DFT results

- Ti2RhNiAg2Al2 (space group P-4m2, #115): HSE06 calculated band-gap energy 0.00 eV
- ilmenite NiTiO3 (space group R-3), +1% uniaxial strain along [0001]: HSE06 calculated band-gap energy 4.07 eV
- RhCu4Al5 (space group C2/m, #12), (010) plane strained biaxially by +4.5%, remaining dimensions unchanged: r2SCAN+rVV10 calculated band-gap energy 0.00 eV
- ordered Hf0.5Zr1.5MoSi2 (space group Amm2, #38), under biaxial strain of -2% in the (001) plane: PBEsol calculated band-gap energy 0.00 eV
- aluminum monoselenide (space group Fm-3m, #225): rev-vdW-DF2 calculated band-gap energy 0.00 eV
- niobium digermanide (space group I4/mmm, #139), under biaxial strain of +0.75% in the (001) plane: HISS calculated band-gap energy 0.00 eV [experimental value: unstrained NbGe2 (CrSi2 type, P6222): band gap 0 eV (metallic, no gap)]
- delafossite copper scandium oxide (space group R-3m, #166): CAM-B3LYP calculated band-gap energy 6.91 eV [experimental value: optical gap 3.88 eV (3-layer polytype, powder, UV-vis absorption spectra)]
- WTiSn2Se8 (space group C2/m, #12), under biaxial strain of -0.5% in the (001) plane: r2SCAN calculated band-gap energy 0.00 eV
- WAl3 (space group I4/mmm, #139): r2SCAN calculated band-gap energy 0.00 eV
- Co2Ag3Al2 (space group C2/m, #12), under biaxial strain of -2.4% in the (001) plane: PBEsol calculated band-gap energy 0.00 eV
- Co5Ge (space group P-3m1, #164), under 10 GPa pressure: PBEsol calculated band-gap energy 0.00 eV
- BaSrAl4O4Se4 (space group C222): PBEsol calculated band-gap energy 2.53 eV
- Cs2K2CdAsP (space group R-3m, #166), ordered, space group R-3m, 0% unlike pairs: PBEsol calculated band-gap energy 0.66 eV
- BaRhBiO6 (space group P312): BEEF-vdW calculated band-gap energy 0.00 eV
- In4SiS4 (space group Cc, #9), -1% [010] uniaxial strain: GW (G0W0 from PBEsol) calculated band-gap energy 0.85 eV
- MgLa3O (space group Pm-3m, #221): HSE06 calculated band-gap energy 0.00 eV